* Y2InSn5 (I4/mmm): PBE bulk modulus 57 GPa
* wurtzite AlN (P63mc): PET-OMat-S (machine-learned potential) bulk modulus 189 GPa; vs measured: bulk modulus = 220 GPa (wurtzite)
* InGa4As5 (R3m): GFN1-xTB (tight binding) bulk modulus 58 GPa
* Ca1 Sr1 Te2 (P4/mmm): rVV10 bulk modulus 37 GPa
* B1 Ga2 Ni6 (P-62m): MACE-MPA-0 (machine-learned potential) bulk modulus 171 GPa
* Hf1 Mo1 N2 (P-3m1): PET-OMAD-S (machine-learned potential) bulk modulus 284 GPa
* Cd3In2O6 (R3m): MACE-MPA-0 (machine-learned potential) bulk modulus 113 GPa
* Mg1 O3 Zn2 (P3m1): PBE bulk modulus 124 GPa
* B1 ZnO: rigid-ion Morse (force field) bulk modulus 191 GPa; vs measured: bulk modulus = 202.5 GPa (powder, 300 K, high-pressure X-ray diffraction)
* Cl3 H1 Rb4 (P4/mmm): PET-MAD-S 1.6 (machine-learned potential) bulk modulus 15 GPa
* Hf3 Nb1 O8 (P2/m): PET-OMat-S (machine-learned potential) bulk modulus 207 GPa
* La2ScTi (Pmm2): PET-OMat-S (machine-learned potential) bulk modulus 34 GPa
* Hg1 Pb3 Se4 (R-3m): GFN1-xTB (tight binding) (remark: doubtful: the cell is unstable against strain in DFT) bulk modulus 88 GPa
* Co1 Ni2 Pt1 Si4 (Pm): SevenNet-l3i5 (machine-learned potential) bulk modulus 165 GPa
* Ge2 O8 Si1 Sn1 (C2/m): PBEsol bulk modulus 229 GPa
* Bi1 Mg1 Rb1 (P4/nmm): PET-OMAD-S (machine-learned potential) bulk modulus 18 GPa
* Ca2 Sb1 (I4/mmm): PBE bulk modulus 35 GPa
* Al2 C2 Sc2 Sn1 (R3m): SevenNet-0 (machine-learned potential) bulk modulus 84 GPa
* YCd4AsO4 (P4/mmm): r²SCAN bulk modulus 96 GPa
* Ge5 Si3 (P-43m): GFN1-xTB (tight binding) bulk modulus 74 GPa
* HgMgS2 (Cm): PET-OMAD-S (machine-learned potential) bulk modulus 57 GPa
* B1 Ga3 P4 (R3m): MACE-MPA-0+D3(BJ) (machine-learned potential) bulk modulus 95 GPa
* K1 O8 Rb2 V1 (I-42m): PBEsol bulk modulus 34 GPa
* zinc-blende SiGe (F-43m): optB88-vdW bulk modulus 71 GPa